[HSE] SrO₂ (strontium dioxide) (I4/mmm): calculated energy band gap = 4.68 eV
[r²SCAN] Al₂H₃Rb₂ (Pmma): calculated energy band gap = 0.00 eV
[GW (G0W0@HSE06)] Br₆K₃N (C2/m), start: HSE06: calculated energy band gap = 4.60 eV
[HSE] BaSe2 (C2/c): calculated energy band gap = 1.64 eV
[optB86b-vdW] PdRb₂S₃ (C2/c): calculated energy band gap = 0.59 eV
[r²SCAN] GeIrU (P6̄2m): calculated energy band gap = 0.00 eV; vs measured: GeIrU (Pnma): band gap = 0 eV (a metal, no gap)
[r²SCAN] F₆HfNaRb (P4/nmm): calculated energy band gap = 8.12 eV
[HSE] K₂P₃ (Fmmm): calculated energy band gap = 1.28 eV
[HSE] HgCl (mercury monochloride) (P2₁/c): calculated energy band gap = 3.59 eV; vs measured: HgCl (I4/mmm): band gap = 3.5 eV
[r²SCAN] B₂NbNi (Pnma): calculated energy band gap = 0.00 eV
[r²SCAN] CsF₃V (Pm3̄m): calculated energy band gap = 2.82 eV
[r2SCAN+U] CoK₂O₃ (C2/m): calculated energy band gap = 1.81 eV
[GGA-PBE] B₂MnNa₂O₅ (Aea2): calculated energy band gap = 1.85 eV
[HSE] H₄Li₂Mn (Fd3̄m): calculated energy band gap = 3.92 eV
[r2SCAN+rVV10] Ag₂BaC₄ (P4/mmm): calculated energy band gap = 1.84 eV
[r²SCAN] LaO₆Sc₃ (P6₃/m): calculated energy band gap = 3.77 eV